Calculated properties

CaCo2Pb2 in I4/mmm by MS0 -> volume 21.0 Å³/atom
tetragonal Ti8MoWIr6 in No. 139 by vdW-DF3-opt1 -> volume 14.9 Å³/atom
orthorhombic Ta4CoNi3Si4 in No. 25 by PET-OMat-S (machine-learned potential) -> volume 15.3 Å³/atom
Hf2Zr2S7Se in P3m1 by r2SCAN+D3(BJ) -> volume 22.8 Å³/atom
monoclinic C20H28Br2O4 in No. 14, at p = 2 GPa by r2SCAN+D3(BJ) -> volume 8.4 Å³/atom; vs lab value: C20H28Br2O4 (P21/c) at ambient pressure: volume = 9.72 Å³/atom (100 K, diffraction)
tetragonal Ba2Cu2ZnO2S2 in No. 139 by r²SCAN -> volume 17.3 Å³/atom
tetragonal HfTa3Nb2Ru6 in No. 99 by HSE06 -> volume 15.9 Å³/atom
RbIF in I4/mmm by HSE06 -> volume 31.3 Å³/atom